Calculated properties

1. MgZn2S3 (space group Cmc21): r2SCAN electronic dielectric permittivity εel (r2SCAN meta-GGA) 4.77
2. Hg4In5Te (mercury indium telluride) (space group C2/m, no. 12), (20-3) slab: r2SCAN+rVV10 surface energy σ 0.5 J m-2
3. Ga5As3Te3 (space group Cm, no. 8): rev-vdW-DF2 crystal density 5.37 g/cc, formation energy with respect to competing phases 17 meV atom⁻¹
4. InGaAl2O6 (indium gallium aluminum oxide) (space group C2/c, no. 15), temperature: 300, grain: 1: Boltzmann equation in r2SCAN mean κ_lat at T = 300 K obtained by solving the phonon Boltzmann equation with r2SCAN force constants 6.30 W/mK, lowest principal lattice thermal conductivity at 300 K from the phonon Boltzmann equation with r2SCAN force constants 5.41 W/mK, anisotropy factor κ_lat(max)/κ_lat(min) at T = 300 K from the BTE with the r2SCAN meta-GGA 1.42, average phonon linewidth-to-frequency ratio at 300 K from the Boltzmann transport equation with r2SCAN 2.38 %, relative coherence contribution to the lattice thermal conductivity at 300 K (BTE, r2SCAN) 8.20 %, r2SCAN-BTE mean phonon thermal conductivity κph at 300 K with 1 nm grains 1.18 W/mK
5. Li2Ta3N5 (space group C2/m), (20-1) surface: r2SCAN surface energy σ 1.3 J m-2
6. KSr3Nb4O12 (potassium strontium niobium oxide) (space group Im-3m, no. 229): r2SCAN cell volume per atom 13 Å³/atom
7. matlockite-type NdOCl: r2SCAN lattice contribution to the thermal conductivity along a at 300 K (Boltzmann transport, r2SCAN functional) 7.78 W/mK, BTE-calculated b-direction phonon thermal conductivity κph at 300 K in r2SCAN 7.78 W/mK, lattice thermal conductivity along [001] at 300 K obtained by solving the BTE with r2SCAN force constants 2.12 W/mK, r2SCAN BTE mean free path Λ50 at 50% thermal conductivity accumulation at 300 K 10.6 nm, lattice contribution to the thermal conductivity at 300 K (directional average, single isotope per element, r2SCAN + BTE) 5.98 W/mK, four-phonon contribution to the total scattering rate of heat-carrying phonons at 300 K (r2SCAN) 9.7 %
8. Sr2AuSb (strontium gold antimonide) (space group Fm-3m, no. 225), (111) slab: r2SCAN (remark: may be polar) surface energy σ 0.6 J m-2
9. RuZn6 intermetallic (space group Fm-3m, no. 225): r2SCAN with the coupling to phonons γ (r2SCAN) 9.57 mJ/(mol K²)
10. KInS2 (potassium indium sulfide) (space group P63/mmc, no. 194): r2SCAN+rVV10 ΔEf -1.2 eV/atom
11. CaGa2O4 (calcium gallium oxide) (space group Pna21, no. 33): r2SCANh ΔEf -2.5 eV/atom
12. Hf3OsCu2 (space group P-3m1), (20-21) surface: r2SCAN electron work function 3.3 eV
13. CdSc2S4 thiospinel: HSE06 ΔEf -1.8 eV/atom
14. Sc8TiN6 (scandium titanium nitride) (space group R-3, no. 148): r2SCAN r2SCAN electron-phonon resistivity at 300 K in the lowest-resistivity direction 20.41 micro-ohm cm
15. TlGaSi2O6 (space group I41/a, no. 88): HSE06 calculated smallest direct band-gap energy Eg,dir 5.83 eV, calculated Eg (with SOC) 5.55 eV
16. CuCdAlTe3 (copper cadmium aluminum telluride) (space group Cm, no. 8), temperature: 300: Boltzmann equation in the hybrid HSE06 average κL at 300 K (HSE06, BTE) 5.15 W/mK, min. principal κL (300 K, BTE, HSE06) 4.76 W/mK, ratio of κL along the most conductive direction to that along the least conductive at 300 K (Boltzmann transport, HSE06) 1.22, average phonon broadening relative to mode frequency at 300 K from the BTE with the HSE06 hybrid functional 1.54 %, wave-like tunneling fraction of κL at 300 K from the Boltzmann transport equation with HSE06 1.05 %
17. Zr5Si2Bi (space group I4/mcm): r2SCAN, from the optical spectrum conduction-electron plasma energy 2.41 eV
18. Ni2Mn3O8 (nickel manganese oxide) (space group C2/m, no. 12), temperature: 300, mass of: Ni, mass: 184.0: Boltzmann equation in r2SCAN+U, with Ni's mass set to 184 (remark: without scattering by spins) b-axis κL at 300 K (r2SCAN+U, phonon BTE, one element's mass altered) 21.00 W/mK, κph ∥ c (300 K, phonon BTE, r2SCAN+U, mass of one atomic species changed) 23.44 W/mK
19. Y12Pd6Al (space group Im-3), (310) surface: r2SCAN surface energy σ 1.2 J m-2
20. hexagonal antiperovskite Ba3BiN: derived from AMSET without the carriers' screening of phonons (r2SCAN's bands fitted to HSE06's, with spin-orbit coupling), and from the phonons' Boltzmann equation (r2SCAN) peak p-type ZT at 600 K with the lattice thermal conductivity scaled from 300 K 0.334
21. Ag2HgGeS4 (space group I-4, no. 82): HSE06 calculated smallest direct band-gap energy Eg,dir 1.57 eV
22. Zr5BN4 (space group I4/m, no. 87): r2SCAN ratio of the second-largest to the largest principal plasma energy 0.81, solar absorption efficiency of a flat surface 40 %, luminous transmittance in daylight (10 nm film) 57 %, negative of the ratio of the real to the imaginary part of the permittivity at 633 nm 0.47, R(633 nm) 45 %, polarization contrast in reflectance at 633 nm 1 points
23. TiO(SO4) (space group C2/c, no. 15): r2SCAN cell volume per atom 12 Å³/atom; vs lab value: TiO(SO4) (Pnma): volume 12.95 Å³/atom (298 K, diffraction)
24. Mg3ZnS4 (magnesium zinc sulfide) (space group Pmn21, no. 31), temperature: 300: r2SCAN lattice thermal conductivity along [001] at 300 K obtained by solving the BTE with r2SCAN force constants 14.48 W/mK
25. Nb3B2 (space group P4/mbm), (100) surface: r2SCAN electron work function 3.8 eV; vs lab value: Nb3B2 (P4/mbm): work function 3.37 eV (298 K)
26. MgCdSn2P4 (magnesium cadmium tin phosphide) (space group I-4, no. 82): r2SCAN cell volume per atom 25 Å³/atom
27. Pb3SnO8 (lead tin oxide) (space group Immm, no. 71): r2SCAN (remark: without scattering by electrons) lattice contribution to the thermal conductivity along a at 300 K (Boltzmann transport, r2SCAN functional) 15.44 W/mK, BTE-calculated b-direction phonon thermal conductivity κph at 300 K in r2SCAN 12.81 W/mK, lattice thermal conductivity along [001] at 300 K obtained by solving the BTE with r2SCAN force constants 11.38 W/mK, lattice contribution to the thermal conductivity at 300 K (directional average, single isotope per element, r2SCAN + BTE) 13.28 W/mK, lattice contribution to the thermal conductivity at 300 K, maximized over direction (Boltzmann equation, r2SCAN functional) 15.44 W/mK
28. HfGe2 (space group P6222), (11-21) surface: r2SCAN electron work function 4.1 eV
29. CuMg2GaS4 (copper magnesium gallium sulfide) (space group I-42m, no. 121): Boltzmann equation in r2SCAN relative coherence contribution to the lattice thermal conductivity at 300 K (BTE, r2SCAN) 2.74 %, anisotropy factor κ_lat(max)/κ_lat(min) at T = 300 K from the BTE with the r2SCAN meta-GGA 1.16, lowest principal lattice thermal conductivity at 300 K from the phonon Boltzmann equation with r2SCAN force constants 5.86 W/mK, average phonon linewidth-to-frequency ratio at 300 K from the Boltzmann transport equation with r2SCAN 2.31 %, directionally averaged lattice contribution to the thermal conductivity at 300 K (DFT, r2SCAN) 6.48 W/mK
30. CsMgAlF6 (cesium magnesium aluminum fluoride) (space group Imma, no. 74): r2SCAN+rVV10 lattice contribution to the thermal conductivity along a at 300 K (Boltzmann transport, r2SCAN functional) 3.08 W/mK, BTE-calculated b-direction phonon thermal conductivity κph at 300 K in r2SCAN 2.44 W/mK, lattice thermal conductivity along [001] at 300 K obtained by solving the BTE with r2SCAN force constants 2.07 W/mK, r2SCAN BTE mean free path Λ50 at 50% thermal conductivity accumulation at 300 K 2.8 nm, lattice contribution to the thermal conductivity at 300 K (directional average, single isotope per element, r2SCAN + BTE) 2.54 W/mK, proportion of heat-carrying phonon scattering due to four-phonon interactions in an r2SCAN BTE calculation at 300 K 15.8 %
31. Rb3TbI6 (rubidium terbium iodide) (space group C2, no. 5): r2SCAN+rVV10 (remark: 4f moments left out) magnetic moment 0.0 μB per atom
32. Fe4Al3Si (iron aluminum silicide) (space group I4/mmm, no. 139): r2SCAN ratio of the second-largest to the largest principal plasma energy 0.70, solar absorption efficiency of a flat surface 47 %, luminous transmittance in daylight (10 nm film) 33 %, negative of the ratio of the real to the imaginary part of the permittivity at 633 nm 0.00, R(633 nm) 50 %, polarization contrast in reflectance at 633 nm 5 points